{"compound": "Al2B3N4P", "space_group": "Imm2", "system": "+3.38% shear strain between [001] and [100]", "method": "PBE", "remark": "doubtful", "static dielectric constant": 10.9}
{"compound": "double perovskite Ba2ScNbO6", "space_group": "Fm-3m", "method": "PBEsol", "static dielectric constant": 51.4, "measured": "Ba2ScNbO6 (phase not stated): static permittivity = 35.7 (ceramic, microwave)"}
{"compound": "cubic Na2MoO4", "space_group": "Fd-3m", "system": "biaxial ε∥ = +1%, (001) plane", "method": "r2SCAN", "static dielectric constant": 6.2, "measured": "unstrained Na2MoO4 (Fd-3m): static permittivity = 4.1 (ceramic, microwave, 13.394 GHz)"}
{"compound": "w-BN", "space_group": "P63mc", "system": "-2.4% uniaxial strain along [11-20]", "method": "PBE", "static dielectric constant": 6.8, "measured": "unstrained BN (phase not stated): static permittivity = 7.1"}
{"compound": "cubic perovskite KMgF3", "method": "PBE", "static dielectric constant": 6.9, "measured": "static permittivity = 5.98"}
{"compound": "rhombohedral ZnBi2SnO6", "space_group": "R3", "method": "PBEsol", "static dielectric constant": 33.5}
{"compound": "CLYC (Cs2LiYCl6)", "system": "at a pressure of 6 GPa", "method": "LDA", "static dielectric constant": 7.1}
{"compound": "NaCl", "space_group": "Fm-3m", "system": "on the lattice of NaBr", "method": "PBE", "remark": "doubtful", "static dielectric constant": 10.8, "measured": "unstrained NaCl (rock-salt, Fm-3m): static permittivity = 5.62"}
{"compound": "tetragonal TiO2", "space_group": "I-42d", "system": "at the lattice parameters of SnO2", "method": "r2SCAN+D3(BJ)-ATM", "static dielectric constant": 6.7, "measured": "unstrained TiO2 (rutile, P42/mnm): static permittivity = 85 (ceramic, 99.5% TiO2)"}
{"compound": "α-quartz SiO2", "space_group": "P3221", "system": "at a pressure of 3 GPa", "method": "r2SCAN", "static dielectric constant": 4.6, "measured": "SiO2 (quartz, P3121) at ambient pressure: static permittivity = 4.68 (single crystal)"}
{"compound": "zinc-blende CdS", "method": "PBE+D3(BJ)", "remark": "doubtful", "static dielectric constant": 9.7, "measured": "CdS (wurtzite, P63mc): static permittivity = 8.7 (298 K, clamped)"}
{"compound": "CuAu-ordered Ga0.5Al0.5As", "space_group": "P-4m2", "system": "-1% uniaxial deformation along [001]", "method": "LDA", "remark": "doubtful", "static dielectric constant": 13.3}
{"compound": "alpha-cristobalite-like CO2", "system": "biaxial ε∥ = -1.2%, (001) plane", "method": "PBEsol", "static dielectric constant": 6.9, "measured": "unstrained CO2 (Pa-3): static permittivity = 2.12 (polycrystal, 96% dense, time-domain reflectometry)"}
{"compound": "trigonal AlBN2", "space_group": "P3m1", "system": "+2.4% uniaxial deformation along [0001]", "method": "PBEsol", "static dielectric constant": 10.3}
{"compound": "tetragonal ordered In0.25Ga0.25Al0.5P", "space_group": "P-42m", "method": "PBE", "static dielectric constant": 12.0}
{"compound": "BiOF", "space_group": "R-3m", "method": "PBEsol", "static dielectric constant": 32.7}
{"compound": "wurtzite ZnS", "space_group": "P63mc", "system": "+2.4% equibiaxial strain in (0001), other strain components zero", "method": "PBE", "static dielectric constant": 10.0, "measured": "unstrained ZnS (sphalerite, F-43m): static permittivity = 8.3 (mineral)"}
{"compound": "Na3SbS4", "space_group": "I-43m", "method": "PBEsol", "static dielectric constant": 12.9}
{"compound": "orthorhombic ordered Ga0.5Al0.5P0.5As0.5", "space_group": "Pmm2", "system": "-2.4% uniaxial deformation along [010]", "method": "PBEsol", "remark": "doubtful", "static dielectric constant": 12.4}
{"compound": "willemite-II Si3N4", "space_group": "I-43d", "system": "-1.5% equibiaxial strain in (001), other strain components zero", "method": "PBEsol", "static dielectric constant": 9.6, "measured": "unstrained Si3N4 (phase not stated): static permittivity = 7 (298 K)"}
{"compound": "tetragonal MgSnN2", "space_group": "P-4m2", "method": "PBE", "remark": "doubtful", "static dielectric constant": 11.4}
{"compound": "hexagonal GaN", "space_group": "P63/mmc", "system": "relaxed from the NiAs structure type", "method": "PBE", "static dielectric constant": 69.7, "measured": "GaN (wurtzite, P63mc): static permittivity = 9"}
{"compound": "tetragonal SrLaGaO4", "space_group": "I4mm", "system": "biaxial ε∥ = -1%, (100) plane", "method": "PBEsol", "static dielectric constant": 29.7, "measured": "unstrained SrLaGaO4 (tetragonal, I4/mmm): static permittivity = 22 (approximate)"}
{"compound": "orthorhombic ordered Mg0.5Zn0.5O", "space_group": "Pmma", "system": "biaxial ε∥ = -1%, (100) plane", "method": "PBE+D3(BJ)", "static dielectric constant": 14.4}